Calculated properties

With DFT-LDA, we obtain for CuAu-I-type Ga2SbAs (under +3.38% shear between [110] and [001]) a lowest Γ-point phonon frequency excluding acoustic modes (imaginary reported as negative) of 61.43 1/cm.
Calculations on AuInSTe in R3m (constrained to the AuGaSTe lattice) with revTPSS yield a computed energy band gap of 0.00 eV.
Calculations on PtAl7 in Pmmm with EAM (force field) yield a VRH shear modulus G of 36.39 GPa and a Young's modulus (Voigt–Reuss–Hill average) of 95.50 GPa.
Calculations on Ni2CuAl3 in P4mm with MACE-MPA-0 (machine-learned potential) yield a VRH shear modulus G of 34.98 GPa, a Young's modulus (Voigt–Reuss–Hill average) of 96.96 GPa, an elastic stiffness constant C11 of 146.5 GPa, an elastic stiffness constant C12 of 145.8 GPa, an elastic stiffness constant C13 of 118.5 GPa and an elastic stiffness constant C33 of 226.6 GPa.
With GGA-PBE, we obtain for CoZnO2 in P3m1 ((0001)-layered antiferromagnetic order) an average volume per atom of 12.3 A^3/atom.
With GGA-PBEsol, we obtain for Ga3P2As in P-3m1 an average volume per atom of 17.2 A^3/atom.
Calculations on Au2CrF6 in P42/mnm with r²SCAN yield a net spin moment of 0.34 Bohr magnetons per atom.
With GGA-PBE, we obtain for Mg3CdGe2Si2N8 in P1 an average volume per atom of 12.0 A^3/atom.
With SevenNet-0 (machine-learned potential), we obtain for Na3RbF4 in Pm-3m a bulk modulus of 37 GPa.
With GGA-PBEsol, we obtain for Ru5Co3Al8 in Pmmm (under +2.25% shear between [010] and [001]) an average DOS within approximately ±0.4 eV of the Fermi level of 0.613 states/eV per atom, an elastic strain energy of 2.618 meV/atom and a shear stress of 3.007 GPa.
Calculations on Ge3Si3N8 in Imm2 (biaxially strained by -1% in the (001) plane) with GGA-PBEsol yield an average volume per atom of 9.2 A^3/atom.
Calculations on TeSe3 in P4/mmm ([001] axis strained uniaxially by +0.8%) with r²SCAN yield a cell parameter a of 5.772 Å, a c-axis length of 2.995 Å, a crystal density of 6.067 g/cc, a mean distance to the closest neighbouring atom of 2.886 Å, a smallest first-neighbour distance of selenium of 2.886 Å and a longest Se–neighbour distance in the first coordination sphere of 2.995 Å.
Calculations on Hf2ZrWC4 in C2/m with GGA-PBEsol yield an average DOS within approximately ±0.2 eV of the Fermi level of 0.292 states/eV per atom.
Calculations on Co2SbAsS2 in P21 (+1.6% (001) biaxial strain, out-of-plane dimension fixed) with PET-MAD-S 1.6 (machine-learned potential) yield an elastic strain energy of 7.802 meV/atom and an avg. in-plane stress (+ = tension) of 4.848 GPa.
When Fe3Se4 (C2/m) is measured, the volume is 17.70 Å³/atom (diffraction). Calculations on Fe3Se4 in C2/m with GGA-PBEsol yield an average volume per atom of 15.4 A^3/atom.
With LAK, we obtain for HfWN2 in P-6 a computed energy band gap of 0.00 eV.